DFT results

the monoclinic AlNbO4(001) surface (film thickness 6.2 Å) was studied in PBEsol, where its γ_surf equals 0.82 J/m2.
Within PBEsol, CdMgAl2Ga2O8 (No. 44) is found to have an E_form of -2.39 eV/atom.
Within HSEsol, a sheet of Ga4TeSe3 (P2/m) (2 layers) is found to have a calculated lowest direct bandgap of 1.987 eV.
A neutral vacancy on the N sublattice (next to 2 Si and 1 Ti) in TiSiN2O (No. 9) (30-atom host supercell) was studied in PBEsol, where its total magnetic moment per cell equals 1 μB and its maximum site-projected spin moment equals 0.248 μB.
Ca2Cd6SiGe (No. 99) was studied in rSCAN (remark: doubtful: it includes the strain energy of another functional's geometry), where its excess enthalpy over a mechanical mixture of P4/nmm CaCd3Si and P4/nmm CaCd3Ge equals 0.372 meV per atom.
the antifluorite Na2Se(110) surface (film thickness 9.7 Å) was studied in HSE06@PBE, where its CBM depth below vacuum equals 2.41 eV.
Within PBE+D3(BJ), Sn2SeS3 (No. 164) is found to have an average ε∞ of 9.059 and a direction-averaged n(0) of 3.010.
the TlInS2-II(11-20) surface (film thickness 5.8 Å) was studied in HSE06@PBE, where its calculated lowest direct bandgap equals 1.603 eV. Measurements on bulk TlInS2 (monoclinic layered, C2/c) find a smallest direct gap of 2.28 eV (300 K, optical measurements).